formula & symmetry & case & functional & remark & result & expt. \\
\hline
NaGaO2 & R-3m & - & HSE06 & - & energy at which optical absorption first reaches 10 per micrometre 3.473 eV; reflectivity R(λ = 589 nm) 10.70 %; optical constant n at 589 nm 1.972; extinction coefficient k at 589 nm 0.000; optical constant n at 193 nm 1.819; extinction coefficient k at 193 nm 0.488 & - \\
YHBr$_{2}$ & No. 194 & - & rVV10 & - & calculated bandgap energy 3.43 eV & - \\
Pb$_{3}$ZnMg$_{2}$Se$_{3}$Te$_{3}$ & No. 8 & in the unit cell of Mg$_{2}$ZnCd$_{3}$Se$_{3}$Te$_{3}$ & r²SCAN & without LO-TO splitting & maximum zone-center phonon frequency (no LO-TO splitting) 180 cm^-1 & - \\
Cd2ZnS2Te & I-4m2 & - & SevenNet-l3i5 (machine-learned potential) & - & elastic stiffness constant C$_{44}$ 19.21 GPa; isotropic Poisson ratio (VRH) 0.362; v$_{L}$ (polycrystal) 3.791 km/s; transverse acoustic velocity v$_{T}$ in polycrystalline form 1.765 km/s; Debye temperature Θ$_{D}$ from the average sound velocity 197.2 K & - \\
Ca$_{2}$BaPSb & No. 99 & - & r²SCAN & - & lattice parameter along the a axis 5.230 Å; unit cell dimension c 7.008 Å; ρ$_{calc}$ 3.207 g/cc; mean nearest-neighbour distance 2.922 Å; average distance d$_{avg}$ from Sb to the 4 nearest atoms 3.252 Å & - \\
niobium(IV) carbide & No. 63 & - & HSE06 & - & average DOS within approximately ±0.2 eV of the Fermi level 0.250 states/eV per atom; mean magnitude of the group velocity on the Fermi surface 7.358 10⁵ m/s & - \\
AlB$_{2}$N$_{2}$P & No. 119 & pressurized to 10 GPa & DD-r2SCANH & - & calculated bandgap energy 2.12 eV & - \\
Sn$_{3}$HfSSe$_{7}$ & No. 156 & biaxially strained by -1.2% in the (0001) plane & rVV10 & without LO-TO splitting & maximum zone-center phonon frequency (no LO-TO splitting) 296 cm^-1 & - \\
Rh2PtNiAl4 & R-3m & +4.5% shear strain between [1-100] and [0001] & BEEF-vdW & - & average DOS within approximately ±0.2 eV of the Fermi level 0.512 states/eV per atom; E$_{strained}$ − E$_{unstrained}$ 1.100 meV per atom; shear stress τ 0.747 GPa & - \\
ScGaK$_{2}$O$_{4}$ & No. 10 & - & HISS+SOC & - & conduction-band effective mass 0.40 m₀ & - \\
LuH$_{2}$Cl & No. 166 & - & r2SCAN+D3(BJ) & - & heat of formation -1.40 eV atom⁻¹ & - \\
kawazulite (Bi$_{2}$Te$_{2}$Se) & - & uniaxial strain ε = -1.5% along [1$\bar{1}$00] & LDA & - & cell volume per atom 31.0 A^3/atom & - \\
Ru$_{2}$LaAlGe$_{2}$ & No. 99 & - & r²SCAN & - & ρ$_{calc}$ 7.196 g/cc; mean nearest-neighbour distance 2.579 Å; lattice parameter along the a axis 4.295 Å; unit cell dimension c 6.422 Å; ⟨d$_{NN}$⟩ (Al site, 10-fold coordination) 2.911 Å & - \\
ordered Cd$_{0.25}$Zn$_{0.75}$Se$_{0.5}$Te$_{0.5}$ & No. 8 & biaxially strained by +3.6% in the (001) plane & PET-MAD-S 1.6+D3(BJ) (machine-learned potential) & - & cell volume per atom 27.5 A^3/atom & - \\
In$_{2}$S$_{2}$Se & No. 44 & - & PBEsol+D3(BJ) & doubtful: the gap is so narrow that the bands may be crossed or inverted & calculated bandgap energy 0.11 eV & - \\
calcium metatantalate & No. 123 & in the unit cell of SrTa$_{2}$O$_{6}$ & WC & - & calculated minimum direct band gap 2.698 eV & - \\
HP-clinoenstatite magnesium metasilicate & - & pressurized to 8 GPa & optPBE-vdW & without LO-TO splitting & maximum zone-center phonon frequency (no LO-TO splitting) 1068 cm^-1 & MgSiO3 (R-3) at ambient pressure: highest zone-centre phonon = 802 cm⁻¹ (powder, 293 K, Raman spectroscopy) \\
B$_{5}$AlP$_{4}$As$_{2}$ & No. 156 & - & PET-MAD-S 1.6 (machine-learned potential) & - & bulk modulus B$_{0}$ 129 GPa & - \\
ordered Mg$_{0.25}$Cd$_{0.75}$S$_{0.5}$Se$_{0.5}$ & No. 160 & biaxially strained by +1% in the (0001) plane & LDA & - & cell volume per atom 20.5 A^3/atom & - \\
dolomite CaMgC2O6 & R-3 & +1% uniaxial strain along [0001] & LDA & - & cell volume per atom 10.3 A^3/atom & unstrained CaMgC2O6 (R-3): volume = 10.67 Å³/atom (diffraction) \\
ScPtAu & I4mm & - & PET-OMat-S (machine-learned potential) & without LO-TO splitting & maximum zone-center phonon frequency (no LO-TO splitting) 207 cm^-1 & - \\
LiHfIrSn & F-43m & - & r²SCAN & - & harmonic mean of the directional hole effective masses 0.622 m₀ & - \\
Nb$_{3}$TaCN & No. 8 & - & PET-OMat-S (machine-learned potential) & - & heat of formation -0.61 eV atom⁻¹ & - \\
indium monophosphide & - & shear strain of +1.8% between the [001] and [110] directions & GFN1-xTB (tight binding) & without LO-TO splitting & maximum zone-center phonon frequency (no LO-TO splitting) 335 cm^-1 & unstrained InP (zinc blende, F-43m): highest zone-centre phonon = 305 cm⁻¹ (single crystal, 300 K, Raman scattering) \\
Al2CO & P-4m2 & +1% biaxial strain in the (001) plane & TM & - & cell volume per atom 11.1 A^3/atom & - \\
MoZnN$_{2}$ & No. 194 & biaxially strained by +1.5% in the (10$\bar{1}$0) plane & HSE06 & - & calculated bandgap energy 0.79 eV & - \\
CaHfSb2 & Cm & - & HSE06 & - & cell volume per atom 28.4 A^3/atom & - \\
ThLi$_{2}$K$_{2}$O$_{4}$ & No. 12 & biaxially strained by -1.5% in the (001) plane & PBEsol & - & cell volume per atom 15.5 A^3/atom & - \\
RuCoIr$_{8}$ & No. 83 & - & PBEsol & - & average DOS within approximately ±0.4 eV of the Fermi level 1.026 states/eV per atom; shear modulus (VRH average) 232.7 GPa; E$_{VRH}$ 577.9 GPa; highest Γ-point phonon frequency of the simulation cell 222.9 cm^-1; energy of mixing ΔE$_{mix}$ (reference states: Ir$_{4}$Co and Ir$_{4}$Ru, both in space group I4/m) 5.618 meV per atom; isotropic Poisson ratio (VRH) 0.242 & - \\
Ni$_{7}$Mn & No. 225 & biaxially strained by -1.5% in the (001) plane & LDA & - & average DOS within approximately ±0.2 eV of the Fermi level 1.454 states/eV per atom; spin polarization near E$_{F}$ -44.19 %; largest on-site spin moment 2.990 Bohr magnetons & - \\
W$_{2}$Ta$_{3}$N$_{5}$ & No. 187 & in the unit cell of Ta$_{3}$Nb$_{2}$N$_{5}$ & PBEsol & - & average DOS within approximately ±0.2 eV of the Fermi level 0.370 states/eV per atom & - \\
LaSi2Ge3 & Imm2 & - & PBEsol & - & v$_{L}$ (polycrystal) 4.990 km/s; transverse acoustic velocity v$_{T}$ in polycrystalline form 2.865 km/s; Debye temperature Θ$_{D}$ from the average sound velocity 351.6 K & - \\